compound  symmetry  system  functional  remark  mean atomic volume [Å3/atom]  experiment
TiRhCu2Ni2  Imm2  superlattice period 1 + 1  HSE06 hybrid DFT  -  12  -
Ti4In  Immm  -  r2SCAN meta-GGA  -  18  -
ordered Al0.5Ga0.5  Amm2  superlattice period 3 + 3  PET-MAD-S 1.6 (machine-learned potential)  doubtful: it relaxed to a cell whose proportions differ from the given one's by over 8%  17  -
La2Ir2Zn  Immm  -  SevenNet-0 (machine-learned potential)  -  23  -
Gd2VAsO8  I-4m2  1 + 1 superlattice  r2SCAN meta-GGA  -  14  -
Zr2TaAu  P4/mmm  -  EAM (force field)  -  21  -
ordered Ta0.5Nb0.5Al3  P4/nmm  superlattice period 2 + 2  r2SCAN meta-GGA  -  16  -
ZnSiO3  R3c  -  rigid-ion Morse (force field)  -  9  ZnSiO3 (C2/c): volume = 11.05 Å³/atom (diffraction)